DFT results

* lithium lead silicide Li7PbSi2 (R3m, #160): r2SCAN volume per atom 17 Å3/atom
* mercury hafnium oxide HgHfO3 (R-3c, #167): r2SCAN net spin moment 0.0 μB per atom
* sodium lithium praseodymium chloride Na2LiPr3Cl12 (P3, #143): r²SCAN+rVV10 volume per atom 23 Å3/atom
* MgCdGeSe4 (Pnma, #62): r²SCAN, of the electrons alone, at long wavelengths refractive index n 2.586, refractive index anisotropy (Δn) 0.203
* sodium thallium selenide NaTlSe2 (I4_1/amd, #141): r2SCAN volume per atom 26 Å3/atom
* NbBe12 intermetallic (I4/mmm, #139): r2SCAN volume per atom 9 Å3/atom
* BaGaSiH (P3m1, #156): r2SCAN E_f -0.5 eV/atom
* Co2AlSi3 (P-4m2): anisotropic Eliashberg theory in PBEsol critical temperature within the anisotropic Migdal–Eliashberg formalism 3.0 K
* MgCl2 (I-42d): r²SCAN+rVV10 volume per atom 27 Å3/atom [lab value: MgCl2 (P-3m1): volume 22.68 Å³/atom (diffraction)]
* BeGeN2 (Pmc2_1, #26): DD-r²SCANH with spin-orbit coupling theoretical VBM–CBM gap 5.5 eV [lab value: band gap 4.9 eV (powder, diffuse reflectance)]
* MgMnSeS (Pna21): HSE06 theoretical minimum direct energy gap 3.82 eV
* cesium silver titanium sulfide CsAg3TiS4 (P-43m, #215): r²SCAN+rVV10 crystal density 4.24 g/cm^3, energy relative to the most stable decomposition products 56 meV per atom, cohesive energy (E_coh) 3.89 eV/atom